Simulation summary

[r2SCAN+rVV10] AuAlSe2 in I-42m: cell volume per atom = 25.4 Å3/atom
[DFT-r2SCAN] Rb3AlF6 in C2/m: cell volume per atom = 17.3 Å3/atom
[DFT-r2SCAN] La3O3Se in #148: cell volume per atom = 21.9 Å3/atom
[DFT-r2SCAN] MnSi2 in #139: cell volume per atom = 11.6 Å3/atom
[r2SCAN+U] Zn2VWO6 in P21/c: cell volume per atom = 10.3 Å3/atom
[DFT-r2SCAN] Cu2Pd5Mg in #139: cell volume per atom = 14.2 Å3/atom
[DFT-r2SCAN] Au3Pd12Ti in #123: cell volume per atom = 15.3 Å3/atom
[r2SCAN+U] Cr2Ti3SnP6O24 in #1: cell volume per atom = 12.6 Å3/atom
[r2SCAN+rVV10] Rb2Ce2VSe6 in C2/m: cell volume per atom = 31.3 Å3/atom
[r2SCAN+rVV10] PdO2 in #186: cell volume per atom = 11.2 Å3/atom
[r2SCAN+U] NiAg3Cl6 in #148: cell volume per atom = 22.2 Å3/atom
[r2SCAN+rVV10] ScCdRbS3 in #11: cell volume per atom = 25.7 Å3/atom
[DFT-r2SCAN] FeSc2 in #139: cell volume per atom = 18.6 Å3/atom
[DFT-r2SCAN] Al5AuPtCa in #44: cell volume per atom = 18.5 Å3/atom
[r2SCAN+rVV10] Al4BaSe7 in #31: cell volume per atom = 26.0 Å3/atom [observed: Al4BaSe7 (Pc): volume 25.32 Å³/atom (93 K, diffraction)]
[r2SCAN+rVV10] AuMgRbS2 in #67: cell volume per atom = 25.0 Å3/atom
[DFT-r2SCAN] ZnCuIrTi in #216: cell volume per atom = 13.8 Å3/atom
[DFT-r2SCAN] AuPdCaBa in #160: cell volume per atom = 29.0 Å3/atom
[DFT-r2SCAN] IrLa2CaBa in #123: cell volume per atom = 38.6 Å3/atom
[r2SCAN+U] CrK2H2F8 in #14: cell volume per atom = 13.6 Å3/atom
[r2SCAN+rVV10] C2H2CdIN3S in Pbcn: cell volume per atom = 16.3 Å3/atom [observed: volume 16.57 Å³/atom (293 K, diffraction)]
[DFT-r2SCAN] Sc2RhZn in P4/mmm: cell volume per atom = 17.5 Å3/atom
[r2SCAN+rVV10] LaPbRbCl6 in #163: cell volume per atom = 35.2 Å3/atom
[r2SCAN+rVV10] Rb3NpCl7 in Cm: cell volume per atom = 33.0 Å3/atom